Computed values

| Formula | Space group | System | Method | Result | measured |
|---|---|---|---|---|---|
| rock-salt CaSe | Fm-3m | at 4 GPa | PET-OMAD-S (machine-learned potential) | shear modulus (Hill average) 37.90 GPa; Young's modulus (Hill average) 95.79 GPa; elastic constant C11 157.5 GPa; elastic constant C12 22.59 GPa; elastic constant C44 25.24 GPa; Poisson's ratio (Hill average) 0.264 | - |
| fergusonite NbLaO$_{4}$ | C2/c | at 8 GPa | PET-OMAD-S (machine-learned potential) | shear modulus (Hill average) 39.80 GPa; Young's modulus (Hill average) 110.1 GPa; Poisson's ratio (Hill average) 0.384; longitudinal speed of sound in a polycrystal 5.792 km/s; transverse speed of sound in a polycrystal 2.517 km/s; elastic Debye temperature 359.7 K | - |
| zinc-blende BeSe | - | at 12 GPa | DFT-PBEsol | shear modulus (Hill average) 61.08 GPa; Young's modulus (Hill average) 157.4 GPa; elastic constant C11 178.9 GPa; elastic constant C12 96.63 GPa; elastic constant C44 79.58 GPa | - |
| cubic SrCl$_{2}$ | - | - | PBE+D3(BJ) | shear modulus (Hill average) 14.47 GPa; Young's modulus (Hill average) 38.41 GPa; elastic constant C11 71.91 GPa; elastic constant C12 19.45 GPa; elastic constant C44 9.50 GPa | shear modulus = 16.1 GPa (fluorite), C11 = 70.2 GPa, C12 = 16.4 GPa, C44 = 9.72 GPa (195 K, ultrasonic pulse echo) |
| BiTlTeSe | C2/m | - | DFT-PBEsol | shear modulus (Hill average) 21.29 GPa; Young's modulus (Hill average) 53.86 GPa; highest zone-centre vibration of the computed cell 136.3 cm⁻¹; energy of mixing from TlBiSe2 and TlBiTe2 in the R-3m structure 5.120 meV/atom; Poisson's ratio (Hill average) 0.265; longitudinal speed of sound in a polycrystal 2.834 km/s | - |
| HfTaC2 | P4/mmm | 1 + 1 superlattice | MACE-MPA-0 (machine-learned potential) | shear modulus (Hill average) 230.5 GPa; Young's modulus (Hill average) 560.5 GPa; Poisson's ratio (Hill average) 0.216; longitudinal speed of sound in a polycrystal 6.863 km/s; transverse speed of sound in a polycrystal 4.132 km/s; elastic Debye temperature 597.7 K | HfTaC2 (alloy, Fm-3m): Young's modulus = 523.8 GPa |
| ScY$_{3}$Sb$_{4}$ | Pm$\bar{3}$m | - | DFT-PBEsol | shear modulus (Hill average) 37.70 GPa; Young's modulus (Hill average) 95.03 GPa; highest zone-centre vibration of the computed cell 186.7 cm⁻¹; energy of mixing from YSb and ScSb in the Fm-3m structure 24.63 meV/atom; Poisson's ratio (Hill average) 0.260; longitudinal speed of sound in a polycrystal 4.409 km/s | - |
| InI | Cmcm | at 1 GPa | PET-OMAD-S (machine-learned potential) | shear modulus (Hill average) 11.52 GPa; Young's modulus (Hill average) 29.96 GPa; Poisson's ratio (Hill average) 0.300; longitudinal speed of sound in a polycrystal 2.573 km/s; transverse speed of sound in a polycrystal 1.375 km/s; elastic Debye temperature 142.7 K | - |
| MgO | - | +2.25% shear strain between [001] and [110] | DFT-PBEsol | shear modulus (Hill average) 124.7 GPa; Young's modulus (Hill average) 296.0 GPa; energy relative to the unstrained cell 2.129 meV/atom; shear stress 3.244 GPa; Poisson's ratio (Hill average) 0.187 | unstrained MgO (Fm-3m): Poisson's ratio = 0.18 (295 K, Voigt-Reuss-Hill average of measured elastic constants); unstrained MgO (periclase, Fm-3m): shear modulus = 129.4 GPa (298 K, Voigt-Reuss-Hill average); unstrained MgO (rock-salt, Fm-3m): Young's modulus = 300 GPa |
| Mo3Ag | Pm-3n | - | PET-OMat-S (machine-learned potential) | shear modulus (Hill average) 41.72 GPa; Young's modulus (Hill average) 117.4 GPa; elastic constant C11 340.3 GPa; elastic constant C12 143.8 GPa; elastic constant C44 21.48 GPa; Poisson's ratio (Hill average) 0.407 | - |
| NaCl-type BiSc | - | - | PET-OMAD-S (machine-learned potential) | shear modulus (Hill average) 34.92 GPa; Young's modulus (Hill average) 86.83 GPa; elastic constant C11 143.2 GPa; elastic constant C12 12.98 GPa; elastic constant C44 22.39 GPa; highest zone-centre vibration of the computed cell 194.1 cm⁻¹ | - |
| BaMg2As2 | C2/m | - | DFT-PBEsol | shear modulus (Hill average) 34.94 GPa; Young's modulus (Hill average) 84.70 GPa; highest zone-centre vibration of the computed cell 296.5 cm⁻¹; Poisson's ratio (Hill average) 0.212; longitudinal speed of sound in a polycrystal 4.760 km/s; transverse speed of sound in a polycrystal 2.877 km/s | - |
| ordered Cd$_{0.5}$Hg$_{0.5}$Se | P$\bar{4}$m2 | - | DFT-PBEsol | shear modulus (Hill average) 14.70 GPa; Young's modulus (Hill average) 40.29 GPa; elastic constant C11 76.72 GPa; elastic constant C12 32.63 GPa; elastic constant C13 46.35 GPa; elastic constant C33 62.28 GPa | - |
| AlBP$_{2}$ | R3m | -1.5% biaxial strain in the (11-20) plane | DFT-PBEsol | shear modulus (Hill average) 72.62 GPa; Young's modulus (Hill average) 180.8 GPa; energy relative to the unstrained cell 6.321 meV/atom; mean in-plane stress, positive in tension -4.160 GPa; Poisson's ratio (Hill average) 0.245 | - |
| LiBGeSe$_{4}$ | I$\bar{4}$ | - | PET-OMat-S+D3(BJ) (machine-learned potential) | shear modulus (Hill average) 16.37 GPa; Young's modulus (Hill average) 42.60 GPa; elastic constant C11 58.39 GPa; elastic constant C12 12.04 GPa; elastic constant C13 33.74 GPa; elastic constant C33 50.55 GPa | - |
| Lu3PbC | Pm-3m | - | PET-OMAD-S (machine-learned potential) | shear modulus (Hill average) 60.05 GPa; Young's modulus (Hill average) 146.7 GPa; elastic constant C11 188.5 GPa; elastic constant C12 37.36 GPa; elastic constant C44 51.46 GPa; Poisson's ratio (Hill average) 0.221 | - |
| ordered CdTe$_{0.25}$S$_{0.75}$ | P$\bar{4}$3m | - | DFT-PBEsol | shear modulus (Hill average) 16.26 GPa; Young's modulus (Hill average) 44.44 GPa; highest zone-centre vibration of the computed cell 264.6 cm⁻¹; energy of mixing from CdTe and CdS in the F-43m structure 30.13 meV/atom; Poisson's ratio (Hill average) 0.366; longitudinal speed of sound in a polycrystal 3.858 km/s | - |
| LaSe | Fm$\bar{3}$m | on the lattice of LaSb | MACE-MPA-0 (machine-learned potential) | shear modulus (Hill average) 18.33 GPa; Young's modulus (Hill average) 44.09 GPa; elastic constant C11 55.83 GPa; elastic constant C12 9.17 GPa; elastic constant C44 15.59 GPa; Poisson's ratio (Hill average) 0.203 | - |
| ordered AlAs$_{0.5}$P$_{0.5}$ | P3m1 | - | PET-OMAD-S (machine-learned potential) | shear modulus (Hill average) 38.03 GPa; Young's modulus (Hill average) 97.43 GPa; elastic constant C11 130.0 GPa; elastic constant C12 54.71 GPa; elastic constant C13 37.30 GPa; elastic constant C33 148.6 GPa | - |
| ZnO | - | - | DFT-PBEsol | shear modulus (Hill average) 40.77 GPa; Young's modulus (Hill average) 111.8 GPa; elastic constant C11 204.0 GPa; elastic constant C12 123.8 GPa; elastic constant C13 109.4 GPa | shear modulus = 46.3 GPa (zincite, single crystal, 298 K, constant electric field), Young's modulus = 125 GPa (ceramic, approximate, extrapolated to zero porosity, ultrasonic velocity), C11 = 209.7 GPa (single crystal), C12 = 121.1 GPa (zincite, single crystal, 298 K), C13 = 105.1 GPa (zincite, single crystal, 298 K) |
| InBPSb | P3m1 | - | DFT-PBEsol | shear modulus (Hill average) 47.48 GPa; Young's modulus (Hill average) 118.3 GPa; elastic constant C11 145.1 GPa; elastic constant C12 42.59 GPa; elastic constant C13 29.82 GPa | - |
| Bi$_{2}$LuO$_{4}$Br | P4/mmm | - | PET-OMAD-S (machine-learned potential) | shear modulus (Hill average) 46.20 GPa; Young's modulus (Hill average) 116.2 GPa; elastic constant C11 185.5 GPa; elastic constant C12 92.74 GPa; elastic constant C13 31.06 GPa; elastic constant C33 98.85 GPa | - |
| BGaP$_{2}$ | P$\bar{4}$m2 | - | PET-OMAD-S (machine-learned potential) | shear modulus (Hill average) 70.41 GPa; Young's modulus (Hill average) 175.3 GPa; elastic constant C11 216.3 GPa; elastic constant C12 47.15 GPa; elastic constant C13 74.98 GPa; elastic constant C33 205.8 GPa | - |
| RuWN | P4/nmm | - | PET-OMat-S (machine-learned potential) | shear modulus (Hill average) 139.2 GPa; Young's modulus (Hill average) 365.5 GPa; elastic constant C11 628.8 GPa; elastic constant C12 216.1 GPa; elastic constant C13 197.8 GPa; elastic constant C33 473.8 GPa | - |